Computed values

DFT (LDA) predicts that MoVN₂ (Amm2, orthorhombic) has a N(E) within ~0.2 eV of EF of 0.481 states/eV per atom. DFT-HSE06 gives InTlCuAgTe₄ (I4̄, tetragonal) (remark: doubtful: the gap is so narrow that the bands may be inverted) a harmonic mean of the directional hole effective masses of 0.081 mₑ. PET-OMAD-S (machine-learned potential) predicts that LiTiHf (P4/nmm, tetragonal) has a Hill-averaged shear modulus GH of 17.88 GPa, an E_VRH of 47.35 GPa, an elastic stiffness coefficient c11 of 69.72 GPa, an elastic stiffness coefficient c12 of 59.70 GPa, an elastic stiffness coefficient c13 of 32.50 GPa and an elastic stiffness coefficient c33 of 44.94 GPa. WC predicts that IrRh₂Sb (I4/mmm, tetragonal) (on the lattice of Rh2CoSb) has a N(E) within ~0.2 eV of EF of 1.363 states/eV per atom and a mean carrier speed at the Fermi energy of 2.283 10⁵ m/s. mBJ predicts that B₄P₂AsSb (Amm2, orthorhombic) has a calculated Eg (direct) of 1.267 eV. Tersoff (force field) gives hexagonal-diamond Ge (P63/mmc) (-1% uniaxial strain along [1-100]) a lowest optical-branch frequency at the BZ center (negative for an imaginary mode) of 111.4 cm^-1. DFT-PBEsol predicts that SnSr₂S₃Se (Ama2, orthorhombic) has a V/N of 27.1 Å3/atom. DFT-r2SCAN gives ScCuSe₂ (P4/mmm, tetragonal) an in-plane ρλ product of 22.09 10⁻¹⁶ Ω m² and a ρλ along the c-axis of 24.34 10⁻¹⁶ Ω m². DFT (LDA) gives Sr₄SbPBr₂ (I4̄m2, tetragonal) a conduction-band effective mass of 0.34 mₑ. DFT-r2SCAN gives Al4GaN3O3 (Pmm2) (remark: doubtful) a harmonic mean of the directional hole effective masses of 2.014 mₑ. PET-OMat-S (machine-learned potential) gives MgCd₃S₂Se₂ (R3m, rhombohedral) a lowest optical-branch frequency at the BZ center (negative for an imaginary mode) of 31.31 cm^-1. CHGNet 0.3.0 (machine-learned potential) gives AlAsO₄ (aluminum arsenate) (P2/c, monoclinic) a Hill-averaged shear modulus GH of 108.9 GPa, an E_VRH of 278.4 GPa, a Poisson's ratio (Voigt–Reuss–Hill average) of 0.278, a longitudinal sound velocity vl (polycrystalline) of 8.409 km/s, an isotropic aggregate VS of 4.663 km/s and a ΘD (elastic) of 738.9 K. DFT-r2SCAN gives AgMgCsS₂ (Cmme, orthorhombic) (-1.5% biaxial strain in the (010) plane) (remark: without LO-TO splitting) a highest-frequency Γ mode without LO–TO splitting of 397 cm^-1. CHGNet 0.3.0 (machine-learned potential) predicts that FeGaO₃ (gallium ferrite) (P6₃/mmc, hexagonal) (remark: not the ground state; without LO-TO splitting) has a highest-frequency Γ mode without LO–TO splitting of 610 cm^-1. vdW-DF2 gives PtLaAs (P6̄m2, hexagonal) a bulk modulus B of 82 GPa. r2SCAN+D4 gives InSiS₃ (P3̄1m, trigonal) a total (electronic + ionic) dielectric constant of 11.2. SevenNet-0+D3(BJ) (machine-learned potential) gives SrCaI4 (P2/m) (-1% biaxial strain in the (100) plane) (remark: without LO-TO splitting) a highest-frequency Γ mode without LO–TO splitting of 164 cm^-1. DFT-PBEsol gives B₂NAs (Pmn2₁, orthorhombic) a N(E) within ~0.4 eV of EF of 0.080 states/eV per atom and a maximum phonon frequency at Γ (simulation cell) of 980.3 cm^-1. HISS gives Zn₃SrBa₂O₆ (C2, monoclinic) an isotropic aggregate VS of 2.647 km/s and a ΘD (elastic) of 350.2 K. rev-vdW-DF2 predicts that W₂V (I4/mmm, tetragonal) has a V/N of 14.9 Å3/atom. Measurements on unstrained Fe3Ge (cubic L1_2 (ε1), Pm-3m) find a saturation moment per atom of 1.65 μB (0 K). mBEEF predicts that Fe₃Ge (Pm3̄m, cubic) (-1.6% biaxial strain in the (001) plane) has a net magnetic moment μ of 1.87 Bohr magnetons per atom. vdW-DF2 gives CuSrAsF (P4/nmm, tetragonal) (remark: without LO-TO splitting) a highest-frequency Γ mode without LO–TO splitting of 274 cm^-1. PET-OMat-S (machine-learned potential) gives GaInPSb (P2₁/m, monoclinic) a ΔEf of 0.02 eV per atom. MACE-MPA-0 (machine-learned potential) predicts that Pt₂Ta₅Ti (P4̄m2, tetragonal) has a ΔEf of -0.49 eV per atom. PET-OMat-S (machine-learned potential) predicts that Ba2TlTaO6 (Fm-3m) (+1.6% uniaxial strain along [001], other dimensions held) has a lowest optical-branch frequency at the BZ center (negative for an imaginary mode) of -96.10 cm^-1. As measured, Pt3Ta (Pmmn) has a volume of 15.39 Å³/atom (diffraction). DFT-HSE06 predicts that Pt₃Ta (P4/mmm, tetragonal) has a V/N of 15.7 Å3/atom. MVS predicts that Mo₃Ta (Immm, orthorhombic) has a calculated E_gap of 0.00 eV. DFT-PBEsol gives Ag₄Hf₄ScY₃ (Cm, monoclinic) a bulk modulus B of 84 GPa. DFT-r2SCAN gives B₂PSb (R3m, rhombohedral) (+2% uniaxial strain along [11-20], other dimensions held) a mean distance to the closest neighbouring atom of 2.056 angstrom, a shortest center-to-vertex distance in the Sb coordination polyhedron of 2.182 angstrom and a largest Sb–ligand distance in the first coordination shell of 2.297 angstrom. PET-OMat-S (machine-learned potential) gives rock-salt InP (Fm-3m) (-2.25% uniaxial strain along [111], other dimensions held) a lowest optical-branch frequency at the BZ center (negative for an imaginary mode) of 145.4 cm^-1. PET-OMat-S (machine-learned potential) predicts that Ti3Mo2Pt (P4/mmm) (at 2 GPa) has a V/N of 15.6 Å3/atom. DFT-PBEsol predicts that Ti₃C₂N (P3̄m1, trigonal) (on the lattice of Zr3C2N) has a mean distance to the closest neighbouring atom of 2.292 angstrom and an average Ti-site bond length (6 nearest neighbors) of 2.318 angstrom.